First-principles data

Sb4SeTe5 (space group Imm2), (100) surface, 4.3 Å film; DFT-r2SCAN (remark: doubtful); density of states within about 0.2 eV of the Fermi level 0.343 states/eV per atom
RuIr4 (space group I4/m), (100) surface, 6.0 Å film; MGGAC; work function 5.04 eV
Ba2CuO2F2 (space group I4/mmm, #139), neutral Cu monovacancy, 35-atom supercell, elemental reference states; DFT-PBEsol; formation energy 1.13 eV
In5N2PAs2 (space group R3m, #160), (11-20) surface plane, 7.9 Å thick; PET-OMAD-S (machine-learned potential); surface energy 0.41 J/m2
Ca2PdRh3Ge2P2 (space group C2, #5); DFT-r2SCAN; volume 17.0 Å³/atom
InGa2AlO6 (space group C2/c); r2SCAN+rVV10 (remark: doubtful); hole mass (harmonic mean over directions) 2.175 m_e
CdAlSbTe (space group R3m, #160), Cd-site Ag, substituted fraction x = 1/7; DFT-HSE06 (remark: doubtful: it includes the strain energy of another functional's geometry); substitution energy 1.44 eV
Mo3Al8 (space group C2/m, #12), Mo-site Au (11-fold site), doped with 16.7% gold; r2SCAN+SOC; density of states within about 0.4 eV of the Fermi level 0.284 states/eV per atom
Cs2GaH4Cl (space group P4/mmm, #123); vdW-DF3-opt1; volume 25.7 Å³/atom
In4Ga3N7 (space group I-4m2, #119), N-site C (site 1 of 4), doped with 14.3% carbon; AM05; calculated gap between filled and empty levels 0.000 eV
CrWCN (space group P3m1, #156), (11-20) surface plane, 5.6 Å thick; DFT-r2SCAN; density of states within about 0.2 eV of the Fermi level 0.521 states/eV per atom
Al2C (space group P6_3/mmc, #194), neutral C monovacancy, cell size N_atoms = 54; HISS; density of states within about 0.4 eV of the Fermi level 0.139 states/eV per atom
Y3ScAg2 (space group P4/mmm, #123), (110) surface plane, 5.0 Å thick; HSE03; work function 3.00 eV
Co2AgCu (space group I4/mmm, #139), (100) surface plane, 3.6 Å thick; HISS; density of states within about 0.2 eV of the Fermi level 0.261 states/eV per atom
CdInPSe (space group R3m, #160), (11-20) surface plane, 6.3 Å thick; DFT-r2SCAN; surface energy 0.57 J/m2
Hf3ZrS7Se (space group P3m1, #156), S-site I (site 1 of 7), substituted fraction x = 1/28; DFT-r2SCAN (remark: doubtful); net spin moment of the cell 0.124 μB; largest spin moment on one atom 0.020 μB
Sc3Pt3CuGe2 (space group P-62m, #189); HISS; density of states within about 0.2 eV of the Fermi level 0.324 states/eV per atom
RbKCuAs (space group Ama2, #40); DFT (LDA) (remark: doubtful: it includes the strain energy of another functional's geometry); formation energy -0.33 eV/atom
Fe2AlSi (space group P4/mmm, #123); MACE-MPA-0 (machine-learned potential) (remark: without LO-TO splitting); highest zone-center phonon frequency 326 cm-1
CaCoNiGe2 (space group I-4m2), (100) surface, 7.9 Å film; DFT-HSE06; calculated band gap 0.00 eV
CaRh2GaGe (space group P4/nmm); DFT-PBEsol; formation energy -0.78 eV/atom
wurtzite MgSe, Se-site S, substituted fraction x = 1/18; HSE06@PBE; calculated widest gap near the Fermi level 3.669 eV; calculated gap between filled and empty levels 3.669 eV; vs observed: undoped MgSe (zinc blende, F-43m): band gap = 4.05 eV (300 K)
WSTe (space group Pmma, #51), 2D sheet, 1-layer; DFT-r2SCAN; electron affinity 3.66 eV
Ta8Ru (space group I4/mmm, #139), (100) surface plane, 9.7 Å thick; HISS; calculated band gap 0.00 eV
InAl4N5 (space group I-4), Ge substituting for N (next to 3 Al and 1 In), 1 in 20; WC; calculated widest gap near the Fermi level 1.101 eV; calculated gap between filled and empty levels 0.137 eV; vs observed: Al0.8In0.2N (alloy, P63mc): band gap = 4.24 eV (film, along c, 300 K, spectroscopic ellipsometry)
PtAl8 (space group I4/mmm, #139), Pt-site Ir, substituted fraction x = 1/8; DFT-HSE06; density of states within about 0.4 eV of the Fermi level 0.348 states/eV per atom
CuTa2O6 (space group P-1, #2), (001) surface plane, 17.8 Å thick; rMS-RPBEl (remark: not the ground state); calculated band gap 1.21 eV; vs observed: bulk CuTa2O6 (phase not stated): band gap = 2.4 eV
SrCaAg (space group C2/m, #12), (110) surface plane, 4.0 Å thick; PET-MAD-S 1.6 (machine-learned potential); surface energy 0.66 J/m2
Hf5MoFe4 (space group P4/mmm), (110) surface, 4.4 Å film; PBEsol+DMFT; calculated band gap 0.00 eV
Ba2SeS3 (space group P1); DFT-PBEsol (remark: doubtful); mean electronic relative permittivity 6.474; long-wavelength refractive index (mean over directions) 2.544
La2Pd4P3 (space group C2, #5), neutral P-on-Pd antisite defect (4-fold site), cell size N_atoms = 36; DFT-r2SCAN; density of states within about 0.4 eV of the Fermi level 0.285 states/eV per atom
Ge8S3Se4Te (space group Pm, #6); r2SCAN+rVV10; lattice constant a 9.040 Å; lattice constant b 3.771 Å; lattice constant c 10.99 Å